karrooite (MgTi2O5) (Cmcm, no. 63), +2% biaxial strain in the (100) plane
functional: DFT-PBE
remark: doubtful
hole effective mass (harmonic mean over directions): 1.827 m_0

Ta3Nb3Br16 (Cm, no. 8), +1% biaxial strain in the (001) plane, other dimensions held
functional: SevenNet-l3i5+D3(BJ) (machine-learned potential)
total energy per atom referenced to zero strain: 1.986 meV atom⁻¹
average in-plane stress (σxx + σyy)/2 (tensile > 0): 1.211 GPa

zincblende SiGe, +1.2% biaxial strain in the (110) plane
functional: PBE+rVV10L
V/N: 22.4 A^3/atom

TiO2 (anatase), -0.75% uniaxial strain along [001]
functional: rev-vdW-DF2
theoretical direct gap Eg,dir: 2.361 eV
expt.: unstrained TiO2 (anatase, I41/amd): smallest direct gap 3.5 eV

TiTaGe2Si2 (F222, no. 22)
functional: TPSS
E_f: -0.46 eV per atom

Li6ZnO4 (P42/nmc, no. 137)
functional: rigid-ion Morse (force field)
V/N: 9.1 A^3/atom

SiGe5N8 (Pm, no. 6)
functional: hybrid DFT (HSE06)
theoretical E_gap: 4.12 eV

MnFe6Pd (P4/mmm, no. 123)
functional: DFT-PBEsol
E_f: 0.11 eV per atom

CsGeBrI2 (P4/mmm)
functional: DFT-PBEsol
VRH shear modulus G: 13.41 GPa
Young's modulus E in the Hill approximation: 33.75 GPa
C11: 52.87 GPa
C12: 5.57 GPa
C13: 9.85 GPa

LuPtSn (P-62m), +2% biaxial strain in the (0001) plane
functional: DFT (r2SCAN)
lattice strain perpendicular to the (0001) planes: -3.120 %

SnSi2CGe2 (P3m1, no. 156), -1% biaxial strain in the (0001) plane
functional: DFT-PBEsol
total energy per atom referenced to zero strain: 2.650 meV atom⁻¹
average in-plane stress (σxx + σyy)/2 (tensile > 0): -2.229 GPa

C49-TiSi2, -0.75% biaxial strain in the (001) plane
functional: DFT-PBEsol
cell length a: 3.490 Å
lattice parameter b: 13.25 Å
cell length c: 3.571 Å
D_calc: 4.184 g cm⁻³
average nearest-neighbor distance ⟨dNN⟩: 2.483 Å
shortest Si–neighbor distance in the first coordination shell: 2.394 Å
expt.: TiSi2 (Cmcm): a = 3.55, b = 13.49, c = 3.55 Å (film, X-ray diffraction, on the paper's own axes); unstrained TiSi2 (C49, Cmcm): density 3.85 g/cm³ (X-ray)

HgZnSeTe (R3m)
functional: DFT (LDA)
remark: doubtful
VRH shear modulus G: 16.71 GPa
Young's modulus E in the Hill approximation: 45.37 GPa
C11: 73.78 GPa
C12: 40.99 GPa
C13: 38.72 GPa
C33: 96.54 GPa

Na3Cr3GeO8 (P2/m, no. 10), -1% uniaxial strain along [010]
functional: DFT-PBEsol
magnetic moment: 0.20 μB per atom

CaSn2CdO4 (Pm, no. 6)
functional: DFT (LDA)
remark: doubtful
hole effective mass (harmonic mean over directions): 1.488 m_0

Ba2SrTi3O9 (Cmmm, no. 65)
functional: HSE03
theoretical direct gap Eg,dir: 3.106 eV